DFT results

Compound & Space group & Case & measured & Method & Remark & Result \\
\hline
ordered Hf₀.₅Zr₀.₅O₂ & Pc, No. 7 & biaxial ε_∥ = +0.5%, (001) plane & - & GGA-PBEsol & - & length of lattice vector a 5.073 Å; b-axis lattice constant 5.052 Å; unit-cell edge length c 5.212 Å; density 8.297 g/cm3; mean nearest-neighbour (NN) spacing 2.065 Å; shortest O–neighbor distance in the first coordination shell 2.036 Å \\
MoSnS₄ & Cmmm, No. 65 & P = 2 GPa & - & r²SCAN & - & calculated E_gap 0.00 eV \\
Zn2SSe & P-4m2 & - & - & r²SCAN & - & formation energy from the elements -0.90 eV/atom \\
MoSTe & P-3m1, No. 164 & - & - & HSE & - & calculated E_g (direct) 1.847 eV \\
ordered InSe₀.₅S₀.₅ & R3m, No. 160 & - & - & PBE+D3 & - & wavenumber of the lowest-lying optical phonon at the Brillouin zone centre (negative if imaginary) 42.50 1/cm \\
TiZr₂Ta₅Si₄ & Cmm2, No. 35 & under uniaxial strain of -3% in the [010] direction & - & LDA & - & mean atomic volume 15.8 Å³/atom \\
HfSiC2 & P63mc & - & - & GW (G0W0 from PBE) & - & calculated E_gap 1.41 eV \\
Pb₂FeTaO₆ & P4/mmm, No. 123 & - & Pb2FeTaO6 (alloy, R3m): ordered moment = 3.08 μB (for Fe, 10 K, neutron powder diffraction) & AM05 & not the ground state & D(E) averaged from about 0.2 eV below to about 0.2 eV above E_F 0.290 states/eV per atom; spin polarization near the Fermi level -44.66 %; maximum site-projected spin moment 3.119 μB \\
TaAl₁₂ & Im-3, No. 204 & - & - & PET-OMat-S (machine-learned potential) & - & formation energy from the elements -0.07 eV/atom \\
WVS₂Se₂ & P3m1, No. 156 & - & - & GGA-PBE & doubtful: it includes the strain energy of another functional's geometry & formation energy from the elements -0.76 eV/atom \\
C11b FeAl₂ & - & - & - & MACE-MPA-0 (machine-learned potential) & - & mean atomic volume 12.4 Å³/atom \\
Cu2HfVO4 & P4/mmm & at 8 GPa & - & SevenNet-l3i5 (machine-learned potential) & - & mean atomic volume 10.2 Å³/atom \\
AlCu & P-6m2 & +0.8% biaxial strain in the (0001) plane & unstrained AlCu (C2/m): volume = 14.03 Å³/atom (diffraction) & LDA & - & mean atomic volume 13.0 Å³/atom \\
Fe₈CoNi₃ & P-3m1, No. 164 & - & - & SevenNet-0 (machine-learned potential) & - & elastic constant C44 53.91 GPa; isotropic Poisson ratio (VRH) 0.380; polycrystalline longitudinal sound velocity 6.207 km s⁻¹; polycrystalline transverse sound velocity 2.730 km s⁻¹; Debye temperature derived from elastic moduli 420.5 K \\
Ti3Ta3C4Si2 & P3m1 & -0.8% biaxial strain in the (0001) plane & - & PET-OMat-S (machine-learned potential) & - & E(ε) − E(0) 1.892 meV per atom; average of the two in-plane principal stresses (tension taken as positive) -3.062 GPa \\
trigonal Te & P3₁21, No. 152 & biaxial ε_∥ = -0.8%, (0001) plane & unstrained Te (trigonal, P3121): highest zone-centre phonon = 140 cm⁻¹ (300 K, Raman scattering) & r2SCAN+D3(BJ) & without LO-TO splitting & maximum zone-center phonon frequency (no LO-TO splitting) 137 1/cm \\